First-principles data

Within r2SCANh, SSe2Zn3 (space group #44) is found to have a computed Eg of 2.70 eV.
Within HSE06 hybrid DFT, GeLiP (space group #160) is found to have a computed Eg of 1.48 eV.
CdNi2Sc3 (space group #123) was studied in HSE06 hybrid DFT, where its computed Eg equals 0.00 eV.
N6Zn (space group #5) ((001) plane strained biaxially by -2.4%, remaining dimensions unchanged) was studied in HSE06 hybrid DFT, where its computed Eg equals 4.81 eV.
Within HSE06 hybrid DFT, Ca2Ru2Zn (space group #12) is found to have a computed Eg of 0.00 eV.
Within HSE06 hybrid DFT, Ni2SnZr2 (space group #65) ((010)-plane biaxial strain: -0.75%) is found to have a computed Eg of 0.00 eV.
AgCdZr6 (space group #200) was studied in r2SCAN+SOC, where its computed Eg equals 0.00 eV.
Within HSE06 hybrid DFT, BeF2H2Mg (space group #5) is found to have a computed Eg of 6.90 eV.
Within DD-PBE0, MgAl2GeN4 (space group I-42m) is found to have a computed Eg of 5.06 eV.
Within optB86b-vdW, AgNb8 (space group #139) ((001)-plane biaxial strain: +1%) is found to have a computed Eg of 0.00 eV.
Within HSE06 hybrid DFT, La3RuZn2 (space group #123) is found to have a computed Eg of 0.00 eV.
As measured, unstrained CuPd (Pm-3m) has a band gap of 0 eV (metallic, no gap). Within HSE06 hybrid DFT, CsCl-type CuPd ((111)-plane biaxial strain: -0.5%) is found to have a computed Eg of 0.00 eV.
Within HSEsol, RhNiSb (space group P4/nmm) is found to have a computed Eg of 0.00 eV.
In experiments on unstrained Ta2O5 (Amm2), the band gap is 4.0 eV (powder, diffuse reflectance). Ta2O5 (space group Cmmm) (+4.5% shear strain between [001] and [100]) was studied in HSE06 hybrid DFT, where its computed Eg equals 3.66 eV.
Within HSE06 hybrid DFT, LiCa2NTe (space group P4/mmm) is found to have a computed Eg of 1.34 eV.
La2C (space group P-3m1) was studied in HSE03+SOC, where its computed Eg equals 0.00 eV.
ordered MgSe0.5S0.5 (space group #123) (3/3 superlattice) was studied in DFT-LDA, where its computed Eg equals 1.99 eV.
Ga3GeMg6Si2 (space group #5) was studied in HSE06 hybrid DFT, where its computed Eg equals 0.00 eV.
Experimentally, unstrained CMo2 (hexagonal, L'3 type, P63/mmc) has a band gap of 0 eV (a metal, no gap). CMo2 (space group #164) ((10-10)-plane biaxial strain: -1.5%) was studied in mBEEF, where its computed Eg equals 0.00 eV.
Within HSE12, stannite BeCu2S4Sn is found to have a computed Eg of 1.77 eV.
F8MgNbO2V (space group #8) was studied in DD-PBE0, where its computed Eg equals 7.62 eV.
O7Sc2Sn2 (space group #12) was studied in HSE06 hybrid DFT, where its computed Eg equals 4.71 eV.
Within r2SCAN meta-GGA, BiBr5INa2Tl (space group #1) is found to have a computed Eg of 3.03 eV.
Within HSE06 hybrid DFT, Li2O2Sr (space group #164) is found to have a computed Eg of 5.82 eV.